Calculated properties

tetragonal neodymium vanadate; PBEsol, harmonic, on the crystal relaxed again in that (remark: without LO-TO splitting); highest Γ-point phonon frequency: 885 cm-1; vs measured: highest zone-centre phonon = 871 cm⁻¹ (Raman)
Ba3V2O8 (R-3m); BEEF-vdW (remark: without LO-TO splitting); highest Γ-point phonon frequency: 832 cm-1
potassium hexafluoroyttrate (K₃YF₆) (P2₁/c); rev-vdW-DF2 (remark: without LO-TO splitting); highest Γ-point phonon frequency: 452 cm-1
monoclinic Ga2S3 (Cc); HSE06 (remark: without LO-TO splitting); highest Γ-point phonon frequency: 410 cm-1; vs measured: highest zone-centre phonon = 407 cm⁻¹ (powder, Raman scattering)
germanium-I; BLYP (remark: without LO-TO splitting); highest Γ-point phonon frequency: 248 cm-1; vs measured: highest zone-centre phonon = 301 cm⁻¹ (Raman spectroscopy)
potassium triniobate (KNb₃O₈) (Cmcm); r²SCAN, harmonic (remark: without LO-TO splitting); highest Γ-point phonon frequency: 993 cm-1
KTaO3 (Pm-3m); BLYP (remark: without LO-TO splitting); highest Γ-point phonon frequency: 493 cm-1; vs measured: highest zone-centre phonon = 838 cm⁻¹ (cubic perovskite, 295 K, infrared reflectance)
hetaerolite (zinc manganite); r²SCAN+U (remark: without LO-TO splitting); highest Γ-point phonon frequency: 670 cm-1; vs measured: highest zone-centre phonon = 679 cm⁻¹ (tetragonal spinel, ceramic, 300 K, micro-Raman scattering)
diamond cubic silicon; HSEsol (remark: without LO-TO splitting); highest Γ-point phonon frequency: 532 cm-1; vs measured: highest zone-centre phonon = 520.9 cm⁻¹ (Raman)
perovskite potassium magnesium fluoride; PBE (remark: without LO-TO splitting); highest Γ-point phonon frequency: 420 cm-1; vs measured: highest zone-centre phonon = 457 cm⁻¹ (at room temperature, by far-infrared reflectivity, on a single crystal)
hcp magnesium; PET-OMAD, harmonic, on a structure that the potential relaxed and DFT didn't (remark: without LO-TO splitting); highest Γ-point phonon frequency: 251 cm-1; vs measured: highest zone-centre phonon = 7.23 THz (hcp, 290 K, Γ3+ mode, from force-constant fit to measured phonon data)
monoclinic potassium lutetium tungstate; revPBE (remark: without LO-TO splitting); highest Γ-point phonon frequency: 902 cm-1